DFT results

When tetragonal BaNi2Sn2O7 (No. 139) is calculated with SevenNet-0 (machine-learned potential) (remark: not the ground state; without LO-TO splitting), the top optical phonon is 615 cm-1. When rhombohedral Mg2Cd5Te7 (No. 160) is calculated with MACE-MPA-0+D3(BJ) (machine-learned potential), the lowest optical phonon at the zone centre (negative if imaginary) is 14.62 cm⁻¹. We ran HSE06 on monoclinic In3GaN2SbAs (No. 8) and found that its computed band gap is 0.00 eV. We ran optB88-vdW on rhombohedral SrCu4P2 (No. 166) and found that its energy of formation is -0.42 eV/atom. We ran LDA on Cs2TiF4Cl2 (C2/m) (at 1 GPa) and found that its volume is 19.9 Å³/atom. We ran PBEsol on rhombohedral Ba2CdTeO6 (No. 148) (remark: doubtful: the cell is unstable against strain in DFT) and found that its elastic constant C11 is 139.5 GPa, its elastic constant C12 is 136.6 GPa, its elastic constant C13 is 85.24 GPa, its elastic constant C33 is 192.2 GPa and its elastic constant C44 is 32.64 GPa. We ran HSE06 on orthorhombic WSnO4 (No. 52) (+0.5% isotropic strain within the (001) plane) and found that its energy relative to the unstrained cell is 0.329 meV/atom and its mean in-plane stress, positive in tension is 0.766 GPa. When hexagonal Sc3ZnIn3Si2 (No. 189) is calculated with r2SCAN, the phonon-limited resistivity at 300 K is 59.4 μΩ cm. When hexagonal LiGeN (No. 186) is calculated with r2SCAN, the lattice constant a is 2.987 Å, the lattice constant c is 9.333 Å, the density is 4.310 g/cm³ and the mean distance to the nearest neighbour is 2.040 Å. When monoclinic K2YBiS4 (No. 10) ([100] axis strained uniaxially by +1.5%) is calculated with r2SCAN, the energy relative to the unstrained cell is 1.404 meV/atom and the uniaxial stress, positive in tension is 1.135 GPa. We ran PET-OMat-S (machine-learned potential) on Zn2Cd3Te5 (I-4m2) (remark: without LO-TO splitting) and found that its top optical phonon is 176 cm-1. When rhombohedral Pb3Sn2SeTe4 (No. 166) is calculated with r2SCAN+rVV10+SOC, the computed band gap is 0.00 eV. When Sr2As2O2S3 (C2/m) is calculated with r2SCAN (remark: doubtful), the mean electron mass is 0.40 m_e. We ran PBEsol on Ba6Cu2AuBi3 (Immm) and found that its bulk modulus is 32 GPa. We ran r2SCAN+rVV10 on monoclinic PbB2S2OF2 (No. 8) and found that its energy of formation is -1.77 eV/atom. We ran r2SCAN+rVV10 on orthorhombic In4AlPAs4 (No. 44) and found that its volume is 26.4 Å³/atom. We ran PBEsol on tetragonal MnPd5 (No. 123) (remark: not the ground state) and found that its bulk modulus is 185 GPa. When trigonal Mg2Zn4Se5Te (No. 143) is calculated with PBEsol, the mean electronic relative permittivity is 6.601, the long-wavelength refractive index (mean over directions) is 2.569 and the birefringence (extraordinary less ordinary index) is -0.011. When BaCaAu2P2 (P-3m1) is calculated with M05, the computed smallest direct gap is 1.071 eV. When trigonal GaAlNP (No. 156) (pressure: 4.5 GPa) is calculated with LDA, the volume is 14.6 Å³/atom. When orthorhombic MgYNO (No. 26) is calculated with r2SCAN, the density is 4.129 g/cm³, the mean distance to the nearest neighbour is 2.082 Å, the lattice constant a is 3.894 Å, the lattice constant b is 6.131 Å, the lattice constant c is 4.825 Å and the mean distance from the Y site to its 4 nearest neighbours is 2.259 Å. We ran PBEsol on Cd2Hg3Te5 (R3m) (-3% biaxial strain in the (0001) plane, other dimensions held) (remark: without LO-TO splitting) and found that its top optical phonon is 167 cm-1. We ran HSE06 on monoclinic Li2AlIrO4 (No. 10) and found that its computed smallest direct gap is 3.733 eV. We ran r2SCAN+D3(BJ)-ATM on TaNbW2BC (P1) and found that its volume is 13.3 Å³/atom. We ran r2SCAN+D3(BJ)-ATM on monoclinic Sr2GeO4 (No. 11) (pressure: 2 GPa) and found that its mean electronic relative permittivity is 3.134 and its long-wavelength refractive index (mean over directions) is 1.770. When In3Al2P4Sb (R3m) (+4.5% biaxial strain in the (0001) plane, other dimensions held) is calculated with PET-OMAD-S (machine-learned potential), the lowest optical phonon at the zone centre (negative if imaginary) is 35.16 cm⁻¹. We ran optB88-vdW on monoclinic SnGe3S2Se6 (No. 6) and found that its energy of formation is -0.19 eV/atom. We ran PET-OMat-S (machine-learned potential) on GaSb-I (+2.4% isotropic strain within the (111) plane) and found that its energy relative to the unstrained cell is 10.47 meV/atom and its mean in-plane stress, positive in tension is 2.173 GPa. When orthorhombic SnPtSe4 (No. 74) is calculated with r2SCAN, the energy of formation is -0.45 eV/atom. When tetragonal YZr2Rh (No. 99) is calculated with LDA, the energy of formation is -0.37 eV/atom. We ran GAM on Mo3N2 (R-3c) and found that its energy of formation is 0.23 eV/atom. When orthorhombic Pd2B (No. 58) (-1.2% isotropic strain within the (100) plane) is calculated with HSE06, the volume is 12.5 Å³/atom. Experiment gives unstrained Pd2B (Pnnm) a volume of 12.47 Å³/atom (diffraction).